{"formula": "CS14", "sg": "R-3m", "case": "at 1.5 GPa", "xc": "r2SCAN+D3(BJ)", "lowest q = 0 optical phonon frequency ν_opt (minus sign if imaginary) [cm^-1]": 36.24}
{"formula": "AuSi4Sb2", "sg": "No. 12", "xc": "rev-vdW-DF2", "remark": "doubtful: it includes the strain energy of another functional's geometry", "ΔHf [eV/atom]": 0.25}
{"formula": "indium gallium aluminum phosphide InGa2Al3P6", "sg": "No. 156", "xc": "WC", "bulk modulus B0 [GPa]": 83}
{"formula": "scandium indium aluminum nitride Sc4InAl2N7", "sg": "No. 166", "case": "under 4.5 GPa pressure", "xc": "DFT (r2SCAN)", "a-axis lattice constant [Å]": 3.103, "cell length c [Å]": 53.00, "crystal density [g cm⁻³]": 5.033, "average nearest-neighbor distance [Å]": 2.177}
{"formula": "yttrium cobalt antimonide Y2Co5Sb2", "sg": "No. 123", "xc": "PET-OMat-S (machine-learned potential)", "cell volume per atom [Å³ per atom]": 17.2}
{"formula": "wurtzite ZnS", "sg": "No. 186", "xc": "DFT-PBEsol", "cell volume per atom [Å³ per atom]": 19.3, "experiment": "volume = 19.81 Å³/atom (diffraction)"}
{"formula": "C12H14Cl4N4O2Pt", "sg": "P-1", "case": "at 3 GPa", "xc": "rVV10", "cell volume per atom [Å³ per atom]": 9.8, "experiment": "C12H14Cl4N4O2Pt (P-1) at ambient pressure: volume = 11.39 Å³/atom (173 K, diffraction)"}
{"formula": "strontium tantalum oxide SrTa2O6", "sg": "No. 12", "xc": "DFT (r2SCAN)", "calculated electronic band gap [eV]": 4.63, "experiment": "SrTa2O6 (Pnma): band gap = 4.4 eV (powder, diffuse-reflection absorption spectroscopy)"}
{"formula": "cubic CaSiO3 perovskite", "case": "under 6 GPa pressure", "xc": "DFT-PBEsol", "harmonic mean of the directional hole effective masses [m0]": 0.847}
{"formula": "Ga4Al4P5As3", "sg": "No. 25", "xc": "hybrid DFT (HSE06)", "calculated smallest valence-to-conduction band gap at the same k-point [eV]": 2.213, "median optical transition energy [eV]": 5.309}
{"formula": "AlSiSb", "sg": "P3m1", "case": "-1.5% biaxial strain in the (11-20) plane", "xc": "DFT (r2SCAN)", "cell volume per atom [Å³ per atom]": 25.8}
{"formula": "B4P2AsSb", "sg": "No. 156", "xc": "PBEsol+D3", "cell volume per atom [Å³ per atom]": 13.7}